According to r²SCAN+SOC, Ca2Au in Cmce, No. 64 (-1% uniaxial strain along [100]) has a density of states N(E) averaged over approximately E_F ± 0.2 eV of 0.772 states/eV per atom.
At the SevenNet-l3i5+D3(BJ) (machine-learned potential) level, Cd3Hg2S5 in R3m, No. 160 shows a lowest optical phonon frequency at Γ (imaginary shown as negative) of 18.89 cm-1.
According to r2SCAN, Al2AsBi in I-42d, No. 122 has a ΔE_f of -0.29 eV/atom.
According to r²SCAN+rVV10, Y4GeO8 in C2/m, No. 12 has a calculated band gap of 3.45 eV.
According to HSE06, LaAlSe2 in Pmn21, No. 31 has a ΔE_f of -1.51 eV/atom.
At the HSE06 level, Sc2NbZn in P4/mmm, No. 123 (-2.4% biaxial strain in the (100) plane) shows an atomic volume of 19.2 Å3/atom.
At the mBJ level, tantalum arsenide (TaAs) in I41md, No. 109 shows a calculated band gap of 0.00 eV.
According to r2SCAN, Sr2MnWO6 in I4/m (remark: not the ground state) has an atomic volume of 12.8 Å3/atom. When Sr2MnWO6 (P21/c) is measured, the volume is 12.92 Å³/atom (diffraction).
According to GW (G0W0 from HSE06), MgIn2SnAs4 in I-42m, No. 121 (+0.5% biaxial strain in the (001) plane) has a calculated minimum direct band gap of 0.985 eV.
At the LDA level, Sr2BaCaMg2P2As2 in Cm, No. 8 shows a hole effective mass (harmonic mean over directions) of 0.484 m0.
At the HSE06 level, Y2CS in R3m, No. 160 (-2.25% biaxial strain in the (11-20) plane) shows a calculated minimum direct band gap of 0.966 eV.
At the LDA level, Hf4AlPb in I422 shows a lowest optical phonon frequency at Γ (imaginary shown as negative) of 35.67 cm-1.